Crystal; Space group; Method; Result; expt.
BePdF6; P-1, #2; r²SCAN+rVV10; E_form -2.15 eV atom⁻¹; -
LiAsO3; R3c; r²SCANh; cell volume per atom 8.4 Å3/atom; LiAsO3 (R-3): volume 9.48 Å³/atom (diffraction)
Na2MnIn; F-43m, #216; r²SCANh; E_form 0.01 eV atom⁻¹; -
Li7SbO6; R3, #146; HSE06; calculated E_g 5.67 eV; -
MnFeGeO4; Cmc21, #36; r²SCAN+U; cell volume per atom 11.4 Å3/atom; -
Fe5Si3; Cmcm, #63; r²SCAN; "ρ 6.61 g/cc; atomization energy per atom 4.91 eV atom⁻¹; electronic density of states at the Fermi level N(E_F) 0.557 per eV per atom"; Fe5Si3 (hexagonal, P63/mcm): density 6.55 g/cm³
3R-MoSe2; R3m; DD-r²SCANH with spin-orbit coupling; calculated E_g 1.37 eV; MoSe2 (R3m): optical gap 1.54 eV (nanostructure, 1 layer, photoluminescence)
AuBO2; R32, #155; PBE; total magnetic moment per atom 0.00 Bohr magnetons per atom; -
HgF2; Pnma, #62; PBE; calculated E_g 1.04 eV; -
α-LiGaO2; -; HSE06; calculated smallest valence-to-conduction band separation at the same k-point 6.12 eV; LiGaO2 (Pna21): band gap 5.2 eV
Hg3F2; Cmce; r²SCAN+D4; ΔE vs. competing phases 30 meV per atom; -
BiUO4; R-3m, #166; r²SCAN; "ρ 10.38 g/cc; ΔE vs. competing phases -9 meV per atom; atomization energy per atom 5.80 eV atom⁻¹"; -
NbBe2H9; P1; PBE0; cell volume per atom 8.2 Å3/atom; -
CrFeCoSi; F-43m, #216; PBE; "ρ 7.33 g/cc; ΔE vs. competing phases 76 meV per atom; atomization energy per atom 4.94 eV atom⁻¹; electronic density of states at the Fermi level N(E_F) 0.63 per eV per atom"; -
MnCoGe; F-43m; r²SCAN; cell volume per atom 14.2 Å3/atom; -
CsCuF3; I4/mcm; r²SCAN; cell volume per atom 16.3 Å3/atom; -